Computed values

We ran DFT (PBEsol) on Lu at the Y position in M-yttrium niobate (1 in 4) and found that its theoretical largest E_g near the Fermi energy is 3.555 eV and its theoretical gap between the highest occupied and lowest unoccupied levels is 3.555 eV. Measurements on undoped YNbO4 (monoclinic fergusonite, C2/c) find a band gap of 4.56 eV (powder, 300 K, diffuse reflectance). We ran LDA+U on NiV2F12 in P-1 and found that its magnetic moment is 0.13 μ_B/atom. When the (11-20) surface of Au2Sn3 in R-3c (10.9 Å film) is calculated with HSE06 hybrid DFT, the theoretical E_gap is 0.00 eV. We ran HSE06 hybrid DFT on a neutral Mo antisite on the Ti site (site 3 of 3) in MoTi5Zn4 in P4/mmm (40-atom cell, from the pure elements) (remark: doubtful: it includes the strain energy of another functional's geometry) and found that its ΔE_f is 0.31 eV. When Pb6S3Sn2Te5 in Cm is calculated with r2SCAN meta-GGA, the average electron effective mass is 0.22 mₑ. When the (10-10) face of Bi2Ca3Sb in P6_3/mcm (7.2 Å film) is calculated with DFT (PBEsol), the E_vac − E_F is 3.53 eV. We ran HISS on Cl2FRb in Cm and found that its theoretical E_gap is 5.20 eV. When GeLa3S2 in Immm is calculated with MS0, the electronic density of states near the Fermi level (within about 0.2 eV) is 0.323 states/eV per atom. We ran r2SCAN meta-GGA on the (010) face of O5Sc6 in C2/m (14.1 Å film) and found that its electronic density of states near the Fermi level (within about 0.2 eV) is 0.567 states/eV per atom. When Ti at the Sc position in BiScSe3 in R3m (25% Ti) is calculated with r²SCAN+D3(BJ), the total spin moment m_s of the cell is 1 μ_B and the highest spin moment of any atom is 0.863 μ_B. We ran HSE12 on the (110) surface of Cs2AgRhF6 in Fm-3m (6.2 Å film) and found that its IP is 6.79 eV. When a (010) film of Ba4Ag2N (about 12 Å thick (on the ordered crystal's own axes)) is calculated with r2SCAN meta-GGA, the electronic density of states near the Fermi level (within about 0.2 eV) is 0.834 states/eV per atom. When Hg substituting for Ga in MnFeNiGa in F-43m (1 in 8) is calculated with DFT (PBEsol), the highest spin moment of any atom is 2.832 μ_B. We ran r2SCAN meta-GGA on Br4FeLi2 in Cmmm and found that its highest spin moment of any atom is 3.626 μ_B. We ran DFT (PBEsol) on Ga4PtRu3 in R-3m and found that its bulk modulus is 222 GPa. We ran r2SCAN meta-GGA on the neutral N vacancy (next to 5 Sc and 1 Y) in N8Sc7Y in Fm-3m (32-atom cell, from the pure elements) (remark: doubtful) and found that its ΔE_f is 3.82 eV. When substitutional Mo in silicon (Si) (1 in 54) is calculated with DFT-LDA (remark: doubtful), the substitutional energy is 3.37 eV. When Bi at the Sn position in CdPbSn2Te4 in P-1 (1 in 8) is calculated with HSE06 hybrid DFT, the theoretical gap between the highest occupied and lowest unoccupied levels is 0.000 eV. When SiGe5C4 in Cm is calculated with DFT (PBEsol), the electronic density of states near the Fermi level (within about 0.4 eV) is 0.093 states/eV per atom and the energy of mixing ΔE_mix (reference states: Ge3C2 and Si3C2, both in space group Imm2) is -21.97 meV atom⁻¹. When MgScZr in I4mm is calculated with DFT (PBEsol), the C13 is 48.36 GPa, the C33 is 79.15 GPa, the C44 is 50.51 GPa, the VRH Poisson's ratio is 0.268, the isotropic aggregate V_P is 5.191 km s⁻¹ and the speed of sound (shear waves, polycrystal) is 2.921 km s⁻¹. When the (11-20) surface of Sr2AsI in R-3m (4.6 Å film) is calculated with HSE06 hybrid DFT, the theoretical E_gap is 1.82 eV. When AlCoCu6 in R-3m is calculated with SevenNet-l3i5 (machine-learned potential) (remark: without LO-TO splitting), the ω_max(Γ) is 289 cm^-1. When Ga2In3Te5 in C2/m is calculated with DFT (PBEsol), the electronic density of states near the Fermi level (within about 0.4 eV) is 0.419 states/eV per atom. When Sc2Pd3Al in P-3m1 is calculated with PET-OMat-S (machine-learned potential), the lowest optical phonon frequency at Γ (imaginary shown as negative) is 24.07 cm^-1. We ran HSE06 hybrid DFT on a neutral W antisite on the S site (site 5 of 7) in MoS7SeW3 in Pm (24-atom cell) and found that its theoretical largest E_g near the Fermi energy is 0.551 eV, its theoretical gap between the highest occupied and lowest unoccupied levels is 0.551 eV, its total spin moment m_s of the cell is 2 μ_B and its highest spin moment of any atom is 1.406 μ_B. We ran optB88-vdW on Bi substituting for P in CuPN2 in I-42d (1 in 8) (remark: doubtful: it includes the strain energy of another functional's geometry) and found that its substitutional energy is 5.69 eV. We ran PET-OMat-S (machine-learned potential) on CoCu3Al5 in I-4m2 and found that its formation enthalpy is -0.04 eV atom⁻¹. When the neutral Zn vacancy (site 6 of 6) in S3Se2TeZn6 in P3m1 (36-atom cell, from the pure elements) is calculated with MACE-MPA-0 (machine-learned potential), the ΔE_f is 2.95 eV. When the (100) face of HfNb2Si2Zr in I4mm (7.6 Å film) is calculated with r2SCAN meta-GGA, the surface energy γ is 2.52 J/m2. We ran HSE06 hybrid DFT on the (11-20) face of InNTi2 in P6_3/mmc (6.1 Å film) (remark: doubtful: it includes the strain energy of another functional's geometry) and found that its surface energy γ is 1.83 J/m2. When hexagonal SrNiO3 in P63/mmc is calculated with r²SCAN+rVV10, the formation enthalpy is -2.00 eV atom⁻¹. We ran WC on Ge at the Ga position in CaGa2PdPt in I-4m2 (1 in 10) and found that its electronic density of states near the Fermi level (within about 0.4 eV) is 0.473 states/eV per atom.